ScLuO3 [P3m1]; GGA-PBEsol; crystal density 7.707 g/cm^3; avg. NN distance r$_{NN}$ 2.137 Å; a 3.453 Å; cell length c 5.592 Å; mean distance between the scandium site and the 7 closest atoms 2.239 Å
Na3V2SbO6 [C2/m]; PBE+U; largest local magnetic moment (spin contribution) 2.620 μ_B
tantalum nitride [I4$_{1}$md], +2% biaxial strain in the (001) plane; GLLB-SC (remark: doubtful); electron band mass 0.59 m_0
Hf4Zr3N7 [R-3m], +0.5% uniaxial strain along [0001]; GGA-PBEsol; mean atomic volume 11.6 Å3/atom
Ge$_{2}$NF [Aem2], at 4.5 GPa; rev-vdW-DF2; mean atomic volume 13.8 Å3/atom
OsTcO$_{6}$ [P4/mmm], at 4 GPa; PET-MAD-S 1.6 (machine-learned potential); mean atomic volume 12.8 Å3/atom
Mg$_{6}$Zn$_{2}$BN [P4/mmm]; r2SCAN meta-GGA; C33 129.9 GPa; C44 23.26 GPa
InAlS$_{3}$ [R-3]; DFT-LDA; calculated smallest valence-to-conduction band gap at the same k-point 1.439 eV
MgZn$_{2}$O$_{3}$ [P6$_{3}$mc], +2.4% uniaxial strain along [1-100]; GGA-PBEsol; average transverse strain -0.887 %
Ba$_{2}$ZrTaO$_{6}$ [P4/mmm]; GGA-PBEsol; formation enthalpy -3.18 eV/atom
TaMoCN [P-6]; r2SCAN meta-GGA; crystal density 11.11 g/cm^3; avg. NN distance r$_{NN}$ 2.071 Å; a 5.225 Å; cell length c 5.743 Å; mean first-shell distance at the Mo site 2.119 Å
InGa$_{4}$ScN$_{6}$ [Cm]; PET-OMAD-S (machine-learned potential); G$_{H}$ 72.31 GPa; Young's modulus (Voigt–Reuss–Hill average) 188.8 GPa; Poisson's ratio (Voigt–Reuss–Hill average) 0.305; polycrystalline longitudinal sound velocity 6.664 km s⁻¹; transverse sound velocity v$_{t}$ of the polycrystalline aggregate 3.528 km s⁻¹; θ$_{D}$ from the mean sound velocity 506.5 K
Ru2Co2Cu3Al7 [P4mm], at 12 GPa; DFT-LDA; net magnetic moment μ 0.00 Bohr magnetons per atom
Sr$_{2}$TiSnO$_{6}$ [I4/m]; DFT-LDA; static k value 27.7
Sc4InN5 [I4/mmm]; GGA-PBEsol (remark: doubtful: the gap is so narrow that the bands may be crossed or inverted); calculated VBM–CBM gap 0.11 eV
Cs$_{2}$Cu$_{2}$TiSe$_{4}$ [P4$_{2}$/mcm], at 1 GPa; CHGNet 0.3.0 (machine-learned potential); mean atomic volume 27.1 Å3/atom; vs expt.: Cs2Cu2TiSe4 (P42/mcm) at ambient pressure: volume = 27.08 Å³/atom (153 K, diffraction)
Sn$_{3}$C$_{2}$Ge [P3m1]; PBE+SOC; mean atomic volume 20.4 Å3/atom
AlGaO$_{3}$ [Cm]; SCAN; calculated VBM–CBM gap 3.52 eV; vs expt.: AlGaO3 (alloy, R-3c): band gap = 6.45 eV (film, XPS energy-loss onset)
PdPt$_{3}$SiGe$_{3}$ [Pm], -1% biaxial strain in the (001) plane; PET-OMAD-S (machine-learned potential); mean atomic volume 15.6 Å3/atom
YSc2GaN4 [P4/mmm], on the lattice of YSc2InN4; MACE-MPA-0 (machine-learned potential); C44 97.64 GPa; Poisson's ratio (Voigt–Reuss–Hill average) 0.228; polycrystalline longitudinal sound velocity 7.344 km s⁻¹; transverse sound velocity v$_{t}$ of the polycrystalline aggregate 4.359 km s⁻¹; θ$_{D}$ from the mean sound velocity 614.3 K
NbWO$_{5}$ [Pm], at 12 GPa; GGA-PBE; DOS within ~0.2 eV of E$_{F}$ 0.300 states/eV per atom
Y$_{4}$Sc$_{2}$InGaN$_{8}$ [Cm], -1.2% biaxial strain in the (001) plane; GGA-PBEsol; longest center-to-vertex distance in the Ga coordination polyhedron 2.254 Å; perpendicular strain ε$_{⊥}$ along the (001) normal 0.722 %
lutetium niobate [P-4m2], on the lattice of ScNbO4; HSE06 hybrid DFT; calculated smallest valence-to-conduction band gap at the same k-point 3.552 eV
CdSe [Fm-3m]; GGA-PBEsol; mean atomic volume 22.2 Å3/atom; vs expt.: CdSe (P63mc): volume = 28.05 Å³/atom (diffraction)